DFT results

crystal; symmetry; case; theory; remark; result; measured
Pb2Mg2SSe3; P4mm; at 1.5 GPa; hybrid DFT (HSE06); -; calculated minimum direct band gap 1.515 eV; -
hcp Ru; P63/mmc; +1.5% uniaxial strain along [11-20]; GFN1-xTB (tight binding); -; volume per atom 14 Å³ per atom; unstrained Ru (P63/mmc): volume 13.55 Å³/atom (diffraction)
InGa3Al4As8; C2; at 4.5 GPa; hybrid DFT (HSE06); -; calculated bandgap 1.8 eV; -
CsScS2; P63/mmc; -; DFT (PBEsol); -; electron effective mass 0.52 m_e; -
CaLaZn; I4mm; +1.6% uniaxial strain along [100], other dimensions held; DFT (PBEsol); -; "density of electronic states g(E) within roughly 0.2 eV on either side of the Fermi level 0.845 states/eV per atom; average electron speed at the Fermi level 2.807 10⁵ m/s; energy relative to the unstrained structure 1.265 meV atom⁻¹; uniaxial stress (tension positive) 0.911 GPa"; -
L12 CoNi₃; Pm3̄m, No. 221; -; PET-OMat-S (machine-learned potential); -; volume per atom 11 Å³ per atom; -
ordered Mo₀.₅W₀.₅S₂; P6̄m2, No. 187; -; rev-vdW-DF2; -; "volumetric mass density 6.305 g/cc; average nearest-neighbor distance ⟨dNN⟩ 2.413 Å; a-axis length 3.169 Å; lattice parameter c 12.36 Å; mean W-site bond distance (CN = 6) 2.416 Å"; -
ZnInAlSeTe₃; P1, No. 1; -; AK13; doubtful; hole effective mass mh* harmonically averaged over directions 0.379 m_e; -
Hg₂Be₃S₄Se; I4̄m2, No. 119; -; DFT (r2SCAN); -; lowest ω_opt(Γ) (< 0 if imaginary) 22.49 1/cm; -
Re₄Fe₂PtNi₃; P4mm, No. 99; -; DFT (r2SCAN); -; volume per atom 13 Å³ per atom; -
HfSeHBr; R3m; -; r2SCAN+D3(BJ); -; "hole effective mass mh* harmonically averaged over directions 0.707 m_e; G_VRH 26.54 GPa; E_VRH 66.27 GPa; elastic stiffness coefficient c11 163.5 GPa; elastic stiffness coefficient c12 44.48 GPa"; -
LaTaN₂O; P4mm, No. 99; -; BEEF-vdW; -; volume per atom 14 Å³ per atom; -